the aqueous reaction H3PO4 + Zr(OH)3(OZrF2(OH)) → ZrF2(OH)(OP(O)(OH)2) + Zr(OH)4, undissociated molecules at 1 mol/L in pure water, no explicit solvent | r2SCAN-D4/SMD//B3LYP-D4 (remark: checked against only a few measurements) | ΔG at 25 °C: -6.8 kJ/mol
cubic ZnS, N_{S}, overall spin moment 0 μB when the defect charge is +1, 1 μB when it is 0 | hybrid DFT (HSE06) (remark: it has rearranged away from the named sites; such energies were too low in their lab check) | vertical photoionization energy for hole emission from charge state +1: 3.36 eV
Ag(111) + 3.5 O/nm² (adsorbed on the bare surface), reaction O(g) → O(surface), lateral cell area of 0.86 nm² | r2SCAN+rVV10 (remark: this method missed its lab check) | integral reaction energy at this coverage, averaged from zero coverage: -3.44 eV
wurtzite AlN (P63mc), interstitial Fe, charge +3, 1 unpaired electron, no free-carrier scattering, 1e20 defects/cm³ | HSE06 (partly with r2SCAN force constants) + T-matrix and Boltzmann transport (remark: the same calculation in r2SCAN missed its lab check on dopants that give free carriers; the defect's scattering is probably a little low; leaves out scattering by the defect's spin or reorientation) | in-plane (⊥ c) lattice thermal conductivity at 300 K: 156 W/m-K | κ_ph(300 K) along c: 143 W/m-K
bismuth cluster (n = 4) on a bare WC(0001) substrate with an tungsten-terminated surface, minimum-energy piled-up or vertical arrangement | r2SCAN+rVV10 | shortest intracluster Bi–Bi distance: 2.96 Å | shortest distance to a surface W atom: 2.80 Å | Σq_Bader over the cluster atoms: -0.69 e | Hirshfeld-partitioned net spin moment on the supported cluster: 0.0 μB | adhesion energy relative to the free cluster frozen in its supported geometry (positive = bound): 9.85 eV
(111)-oriented CoSi2 with a bare surface ending in the atomic planes Si, Co, Si, surface Si atom (bonded to 3 Co and 2 Si, and to Cl of the adsorbate; level with the adsorbate-free surface's top heavy atom; one of 2 alike) beside intact adsorbed GaCl3, adsorbed at an areal density of 0.91/nm² | PBEsol ΔSCF on r2SCAN+rVV10 geometries (remark: its lab check passed, but had no case like this; partly dissociated, with a bond stretched by over 18%; at best metastable, as a reacted form is lower) | E_B(Si 2p3/2) (E_F = 0, calibrated to one experimental line): 99.85 eV | Si 2p3/2 CLS relative to the substrate component: 0.27 eV
C1 Mo2 (Pbcn), Ca_{Mo} | PBEsol on r2SCAN geometries (remark: not checked against measurements) | solution energy of Ca relative to bulk Ca and bulk Mo: 1.84 eV
am-InGaZnO4, Zn atom (neighbours O at 1.89, 1.89 and 2.12 Å; H at 1.65 Å; nearest metal Ga at 2.89 Å; 1.65 Å from the defect) at an O vacancy holding one H (charge 0; as H on metal; the missing O was bonded to 2 Ga and 1 Zn; nearest metals Ga at 1.7 Å, Ga at 1.8 Å, Zn at 2.0 Å, Zn at 3.8 Å and In at 3.8 Å) | DFT (r2SCAN) (remark: not checked against measurements; a learned potential made the glass; it may ionize in a larger cell; the isotropic part lacks core polarization; this form is never the stable one in HSE06) | isotropic ⁶⁷Zn hyperfine coupling constant: 38.9 MHz | ⁶⁷Zn hyperfine tensor eigenvalue closest to zero: 33.6 MHz | zinc-67 principal hyperfine parameter A of intermediate magnitude: 35.7 MHz | ⁶⁷Zn hyperfine coupling A_zz (largest-magnitude principal value): 47.2 MHz
Al(N(CH3)2)2(EtCp)(a) → Al(N(CH3)2)(EtCp)(a) + N(CH3)2(a) on aluminum/Ir-terminated IrAl(110) | optB88-vdW//rev-vdW-DF2 (remark: the same calculation in rev-vdW-DF2 missed its lab check; an adsorbate's ring lies on the surface, and has nearly left its metal) | transition-state energy relative to the adsorbed reactant: 1.11 eV
an SnS-type monolayer of GeS, at +4% biaxial strain, in a form that is relaxed from a start with the two planes slid opposite ways, and the metals close together between the chalcogens, on the polar form's lattice | DFT (LDA) (remark: not checked against measurements) | relative energy E_rel with the polar configuration as reference: 91.02 meV per 4-atom cell
Ni (Fm-3m), (100) surface, unreconstructed | r2SCAN+rVV10 on rescaled PBEsol geometries (remark: not checked against measurements) | WF: 5.07 eV [experimental value: work function = 5.17 eV ((100) face)]
zinc blende InP, Ga_{P}, charge -1, spin 1/2, about C1 symmetry, nucleus: Ga with 4 In at 2.52 to 2.68 Å, part of the defect and with the most spin | PBEsol on HSE06 geometries | Voronoi spin population of the atom: 0.255 electrons
substitutional C at the Si site near the interface between SiO2 and the polar faces of 4H-SiC, SiO2/4H-SiC interface #2 (C-face, (000-1)), 1.3 Å on the amorphous SiO2 side, bonded to 4 O | hybrid DFT (HSE06) (remark: one site in one model) | total spin magnetisation in charge state 0: 0.00 μB | shortest bond length of the C atom, to O, charge state 0: 1.369 Å | IAO-based partial atomic charge on C at total charge 0: 0.77 e
cubic BN, Si_{B}-Si_{B} pair, charge +1, spin 1/2, about C2v symmetry, nucleus: N with 4 B at 1.57 to 1.59 Å, 2.98 Å from the atom with the most spin, mean of 2 alike | r2SCAN on HSE06 geometries (remark: in a test radical the isotropic part was over 25% off the all-electron value) | a_iso(¹⁴N): 9.54 MHz | ¹⁴N anisotropic hyperfine constant b (A∥ = a + 2b): 0.20 MHz
ZnO (P63mc), wurtzite structure, in uniaxial strain normal to (0001), lateral lattice held | DFT (r2SCAN) (remark: on a coarse k-mesh that may miss the band edges) | E_g at the highest stress reached with r2SCAN: 0.77 eV
In-Zn-O in the amorphous phase (In:Zn at. ratio 1:3), O atom (bonded to 2 In and 2 Zn; 3.45 Å from the defect) at interstitial H (charge -1; as a hydroxyl; nearest metals Zn at 2.4 Å, Zn at 2.9 Å, In at 2.9 Å, Zn at 2.9 Å and In at 3.0 Å) | DFT (r2SCAN) (remark: not checked against measurements; a learned potential made the glass; it may ionize in a larger cell; metals trap two of the electrons, and in HSE06 such forms are almost never as stable as charge +1; includes a lasting rearrangement of the glass; without the cell's charged background, about 0.2 eV higher per unit of positive charge; with the core hole its sign may differ) | ΔE_B(O 1s, initial state) with respect to the pristine-film O average: 0.05 eV | initial-state oxygen 1s core-electron binding energy minus that of the same atom without the defect: -0.08 eV